First-principles data

Q: What does HSE06 give for monoclinic silver aluminum chloride AgAl2Cl7 in C2, monoclinic?
A: The calculated energy band gap is 5.02 eV.

Q: What does r2SCAN+rVV10 give for orthorhombic thallium copper manganese chloride Tl2CuMnCl6 in Pbam, orthorhombic?
A: The heat of formation is -1.26 eV per atom.

Task: estimate the the learned potential PET-OMATPES, at its own relaxed structure and not DFT's result for trigonal manganese rhodium titanium telluride MnRh2TiTe6 in P-31c, trigonal.
Answer: mean atomic volume of the MLFF-optimized structure 25.40 Å3/atom, E_f (MLIP energies, MLIP-relaxed geometries) -0.595 eV per atom and energy relative to competing phases from a machine-learning potential at its own optimized geometries 32 meV per atom

Task: estimate the DD-r2SCANH result for tetragonal BeB2O4 in I-4, tetragonal.
Answer: DD-r²SCANH Eg(min. direct) − Eg(fundamental) 0.21 eV

Q: What does r2SCAN give for Li2Mo3N2S4 in Cm?
A: The calculated energy band gap is 1.01 eV.

Task: estimate the r2SCAN+rVV10 result for orthorhombic Ta3MoCN3 in Pmm2, orthorhombic.
Answer: crystallographic density Dx 13.53 g/cc, energy relative to the most stable decomposition products 53 meV per atom, cohesive energy 7.71 eV per atom and N(EF) 0.01 per eV per atom

Q: What does r2SCAN give for cubic ScZr7Co16In8 intermetallic in Fm-3m, cubic?
A: The magnetic moment is 0.00 μB per atom.

Task: estimate the optB86b-vdW result for SnCl2 in P3.
Answer: volume per atom 25.4 Å3/atom
As measured, SnCl2 (Pnma) has a volume of 26.49 Å³/atom (diffraction).